* Hf2Cu2PbSiAs2 in P-4m2: AM05 density of states within about 0.2 eV of the Fermi level 0.133 states/eV per atom
* orthorhombic BiTaO4 in Cmc21: DFT (LDA) calculated smallest direct gap 2.976 eV [experiment: BiTaO4 (P-1): band gap 3.06 eV (powder, UV-vis diffuse reflectance)]
* tetragonal AgAl2S4 in P-42m, (001) plane strained biaxially by +0.5%: HISS calculated band gap 0.00 eV
* rhombohedral MgIn2Se4 in R-3m: HSE03 calculated smallest direct gap 1.173 eV